Computed values

crystal & space group & case & experimental value & method & remark & result \\
\hline
V4Mo3Rh & P4/mmm & - & - & TPSS & - & density of states within about 0.2 eV of the Fermi energy 0.930 states/eV per atom \\
PtPd2Te3Se3 & R3 & - & - & LAK & - & density of states within about 0.2 eV of the Fermi energy 0.390 states/eV per atom \\
Ge3Se & Cmcm & - & - & HISS & - & theoretical electronic band gap 0.00 eV \\
Be3HgS4 & P-43m & - & - & DFT-PBEsol & - & frequency of the lowest Γ-point optical mode (negative values denote imaginary frequencies) 86.22 cm^-1 \\
AuZn8 & I4/mmm & - & - & DFT-PBEsol & - & density of states within about 0.2 eV of the Fermi energy 0.318 states/eV per atom \\
Fe5Sn2Si & Cmmm & ε_[010] = -1.5%, uniaxial & - & DFT-PBEsol & not the ground state & density of states within about 0.4 eV of the Fermi energy 1.029 states/eV per atom; spin polarization near EF 15.17 %; largest single-site spin moment (m_max) 2.611 μ_B; E_strain 0.738 meV per atom; uniaxial stress (tension positive) -1.234 GPa \\
CoNiCl6 & P-31m & ε_[0001] = +3%, uniaxial & - & r2SCAN+rVV10 & - & net magnetization 0.12 Bohr magnetons per atom \\
Mo3Sn & Pm-3n & cell parameters taken from Cr3Sn & - & DFT-r2SCAN & - & density of states within about 0.2 eV of the Fermi energy 0.370 states/eV per atom \\
La4PtPS2 & P2/m & - & - & DFT-HSE06 & - & theoretical electronic band gap 0.00 eV \\
GaAl2S3 & C2/m & - & - & rev-vdW-DF2 & - & volume 22.0 Å^3/atom \\
Sr4Hf3TiO11 & Pm & - & - & MACE-MPA-0 (machine-learned potential) & - & E_form -3.33 eV per atom \\
Sr2Ni2As2N & C2/m & +2% strain along the [001] axis, no transverse cell relaxation & - & DFT-r2SCAN & - & ⟨dNN⟩ 2.213 Å; shortest As–neighbor distance in the first coordination shell 2.362 Å; longest center-to-vertex distance in the As coordination polyhedron 2.403 Å \\
Tl2PbZn2S4 & C2/m & cell parameters taken from Cs2PbZn2S4 & - & DFT-r2SCAN & - & theoretical Eg^dir 1.982 eV \\
CuCo5 & Cmmm & - & - & DFT-PBEsol & without LO-TO splitting & ω_max(Γ) 273 cm^-1 \\
MgGa2SiO6 & P-6m2 & - & - & DFT-PBEsol & doubtful: it includes the strain energy of another functional's geometry & E_form -2.01 eV per atom \\
Ga4SeS3 & C2/m & C2/m-ordered, unlike-pair fraction 50% & - & HSE06+D3 & - & volume 22.8 Å^3/atom \\
palladium diselenide (PdSe2) & C2/c & - & - & LDA (VWN) & doubtful: it includes the strain energy of another functional's geometry & energy relative to the 1T phase 31.67 meV per atom \\
MnAu8Cu2 & C2/m & biaxial ε∥ = +1.5%, (100) plane & - & DFT-PBEsol & - & net magnetization 0.37 Bohr magnetons per atom \\
La2Ag3Au & Pmm2 & - & - & BEEF-vdW & - & volume 25.5 Å^3/atom \\
tetrataenite (NiFe) & - & ε_[110] = +2.25%, uniaxial & unstrained Fe0.5Ni0.5 (alloy, Fm-3m): saturation moment per atom 1.56 μB (single crystal, 300 K, disordered, volume magnetization) & DFT (LDA) & - & net magnetization 1.46 Bohr magnetons per atom \\
CuBSSe & Cc & - & - & DFT (LDA) & - & reciprocal of the direction-averaged inverse hole effective mass 0.380 m_0 \\
InGa4AsPSb3 & P1 & - & - & DFT-r2SCAN & - & volumetric mass density 5.364 g/cm³; ⟨dNN⟩ 2.530 Å; cell parameter a 4.234 Å; b-axis length 7.292 Å; lattice constant c 9.497 Å; average Ga-site bond length (4 nearest neighbors) 2.555 Å \\
Sc5Ag4Zn & P4/mmm & ε_[110] = -4.5%, uniaxial & - & r2SCAN+SOC & - & density of states within about 0.2 eV of the Fermi energy 0.729 states/eV per atom \\
Fe4PtPd3 & C2/m & - & - & DFT-PBEsol & - & volume 13.2 Å^3/atom \\
InGaB2As4 & P1 & +1.5% (001) biaxial strain, out-of-plane dimension fixed & - & DFT-HSE06 & - & theoretical Eg^dir 0.792 eV \\
Fe2WCSn & P4/mmm & biaxial ε∥ = +2%, (001) plane & - & PET-OMat-S (machine-learned potential) & - & E_strain 11.47 meV per atom; avg. in-plane stress (+ = tension) 6.550 GPa \\
L12 Pd3Sn & Pm-3m & - & - & PET-OMAD-S (machine-learned potential) & - & vL (polycrystal) 4.678 km s⁻¹; vt (polycrystal) 2.340 km s⁻¹; Debye temperature from elastic constants 312.3 K \\
Ge2SSe & Pmn2_1 & - & Ge2SSe (alloy, Pnma): smallest direct gap 1.38 eV (polarised absorption and photoreflectance) & GW (G0W0 from PBE) & - & theoretical Eg^dir 1.433 eV \\
AuAgCo2In2 & P3m1 & - & - & OFR2 & - & theoretical electronic band gap 0.00 eV \\
ScInO3 & P2/m & - & - & WC & - & theoretical Eg^dir 1.473 eV \\
LuNiIn2 & Cmcm & biaxial ε∥ = +2.4%, (001) plane & - & DFT-r2SCAN & - & longest center-to-vertex distance in the In coordination polyhedron 3.415 Å; (001) out-of-plane strain -2.773 % \\
Mg2PN3 & Cmc2_1 & biaxial ε∥ = +2.4%, (100) plane & unstrained Mg2PN3 (Cmc21): band gap 5.0 eV (powder, diffuse reflectance) & DFT-HSE06 & - & theoretical electronic band gap 4.84 eV \\